Computed values

1. CoPtGeSi [#6]: PET-OMat-S (machine-learned potential) (remark: without LO-TO splitting) maximum zone-center phonon frequency (no LO-TO splitting) 422 cm^-1
2. ordered AlP₀.₂₅As₀.₇₅ [#38]: GFN1-xTB (tight binding) (remark: without LO-TO splitting) maximum zone-center phonon frequency (no LO-TO splitting) 393 cm^-1
3. hexagonal close-packed ruthenium, +3.38% shear strain between [0001] and [1-100]: PBEsol (remark: without LO-TO splitting) maximum zone-center phonon frequency (no LO-TO splitting) 268 cm^-1
4. B4 magnesium oxide, +1.8% shear strain between [1-100] and [0001]: PBE (remark: without LO-TO splitting) maximum zone-center phonon frequency (no LO-TO splitting) 522 cm^-1 [experiment: unstrained MgO (rocksalt, Fm-3m): highest zone-centre phonon 396 cm⁻¹ (single crystal, 300 K, infrared spectroscopic ellipsometry)]
5. TiWAl₂Ni₂ [#44]: EAM (force field) (remark: without LO-TO splitting) maximum zone-center phonon frequency (no LO-TO splitting) 459 cm^-1
6. delafossite copper indium oxide: LDA (remark: without LO-TO splitting) maximum zone-center phonon frequency (no LO-TO splitting) 678 cm^-1 [experiment: highest zone-centre phonon 678 cm⁻¹ (3-layer polytype, powder, Raman)]
7. Zr₆AlSiC₄ [#187]: MACE-MPA-0 (machine-learned potential) (remark: without LO-TO splitting) maximum zone-center phonon frequency (no LO-TO splitting) 588 cm^-1
8. Sr₂PbZrO₆ [#123]: SevenNet-0 (machine-learned potential) (remark: without LO-TO splitting) maximum zone-center phonon frequency (no LO-TO splitting) 725 cm^-1
9. GeTiO3 [P4mm]: PET-MAD-S 1.6 (machine-learned potential) (remark: without LO-TO splitting) maximum zone-center phonon frequency (no LO-TO splitting) 833 cm^-1
10. antifluorite magnesium germanide [#225], on the lattice of Mg2Si: MACE-MPA-0 (machine-learned potential) (remark: without LO-TO splitting) maximum zone-center phonon frequency (no LO-TO splitting) 239 cm^-1
11. cubic zinc selenide: PBEsol+D3 (remark: without LO-TO splitting) maximum zone-center phonon frequency (no LO-TO splitting) 221 cm^-1 [experiment: highest zone-centre phonon 205 cm⁻¹ (zinc blende, powder, 300 K, Raman scattering)]
12. GaSe (gallium selenide), sheet, +0.5% uniaxial strain along a shortest lattice vector: r²SCAN (remark: without LO-TO splitting) maximum zone-center phonon frequency (no LO-TO splitting) 307 cm^-1
13. Si₂CGe [#115]: PET-OMAD-S (machine-learned potential) (remark: without LO-TO splitting) maximum zone-center phonon frequency (no LO-TO splitting) 640 cm^-1
14. ordered Ge₁.₅Si₁.₅N₄ [#146]: PBEsol (remark: without LO-TO splitting) maximum zone-center phonon frequency (no LO-TO splitting) 902 cm^-1
15. RuCo₃PdSi₁₀ [#44]: MACE-MPA-0 (machine-learned potential) (remark: without LO-TO splitting) maximum zone-center phonon frequency (no LO-TO splitting) 374 cm^-1
16. CsCl-type AuZn, at 8 GPa: PBE (remark: without LO-TO splitting) maximum zone-center phonon frequency (no LO-TO splitting) 156 cm^-1